DFT results

- (112̄0)-oriented BeZn₂SSe₂ surface (space group P3m1, No. 156), 9.5 Å thick layer: HSE06 computed smallest direct gap 3.441 eV
- M'-YTaO4 (space group P2/c), (010) surface, 11.1 Å film: PBEsol computed smallest direct gap 4.139 eV; vs measured: bulk YTaO4 (C2/c): optical gap 5.0 eV (single crystal, absorption edge from Tauc plots of polarized transmittance)
- (110)-oriented rock-salt BaTe surface (space group Fm3̄m, No. 225), 9.8 Å thick layer: HSE06 computed smallest direct gap 2.469 eV
- (101)-oriented Mg₄SiGe surface (space group P4/mmm, No. 123), 3.6 Å thick layer: HSE03 computed smallest direct gap 1.116 eV